DFT-r2SCAN run on Mg2MnNb2O8 (C2/c) finished: maximum local magnetic moment = 4.11 μB, magnetic polarization J = 0.00 T, energy gain of the FM state over the most stable alternative spin configuration = -4 meV per magnetic atom
r2SCAN+U run on BiCrO3 (Pnma) finished: maximum local magnetic moment = 2.41 μB, magnetic polarization J = 0.00 T, energy gain of the FM state over the most stable alternative spin configuration = -30 meV per magnetic atom; vs experiment: BiCrO3 (C2/c): saturation moment per atom 0.01 μB (in a saturating field, approximate weak net moment of antiferromagnet, below 120 K); BiCrO3 (C2/c): ordered moment 2.55 μB (for Cr, by neutron diffraction)
DFT-r2SCAN run on ZrTaN3 (Ibca) finished: crystallographic density Dx = 8.48 g/cm³, cohesive energy (E_coh) = 7.14 eV per atom
DFT-r2SCAN run on Heusler Au2ZrIn finished: ΔHf = -0.53 eV per atom
r2SCAN+rVV10 run on Ba3MgO4 (Pnma) finished: magnetic moment = 0.00 Bohr magnetons per atom
DFT-r2SCAN run on Sr2NdMn2O7 (I4/mmm) finished: cell volume per atom = 12.3 Å3/atom
r2SCAN+U run on Ca3MnFe12Ti16O48 (Cm) finished: maximum local magnetic moment = 4.26 μB, magnetic polarization J = 0.60 T, energy gain of the FM state over the most stable alternative spin configuration = -3 meV per magnetic atom
r2SCAN+rVV10 run on Bi2Sn2Te5 (P-3m1) finished: theoretical Eg (direct) = 0.58 eV
DFT-HSE06 run on BaCu3S3 (Pm-3n) finished: ΔHf = -0.86 eV per atom
the study of a defect in DD-RSH-CAM (with r2SCAN+rVV10's lattice and size correction) run on Ag2ZnSiTe4 (I-4), Cl interstitial defect finished: donor level below the CBM (DD-RSH-CAM) = 1.18 eV, defect acceptor level above the VBM (DD-RSH-CAM) = 0.86 eV, DD-RSH-CAM depth of the defect's deepest level from the nearer band edge = 0.86 eV
DFT-r2SCAN run on MgNi2Si2(105) surface (I4/mmm), spin-restricted finished: surface energy γ = 1.37 J/m2
DFT-r2SCAN run on Cu2CdSiSeS3 (Cm) (remark: no self-trapped carrier was found) finished: EST (hole) = 0.00 eV
the study of a defect (r2SCAN, against HSE06's band edges) run on alpha-Ga4GeO8, Ge-site Mo finished: ΔHf of the defect at EF = E_VBM + Eg/2 in its most favorable growth limit = -0.35 eV
DFT-r2SCAN run on Ba3Ru2O7 (I4/mmm) finished: crystallographic density Dx = 6.99 g/cm³, E_compound − E_competing phases = 10 meV/atom, cohesive energy (E_coh) = 5.41 eV per atom, total DOS at the Fermi energy = 0.17 per eV per atom
DFT-r2SCAN run on Sr8Cu3In4N5(010) surface (Immm) finished: work function φ = 2.42 eV
DFT-r2SCAN run on CoNbO4 (I4_1md) finished: ΔHf = -2.17 eV per atom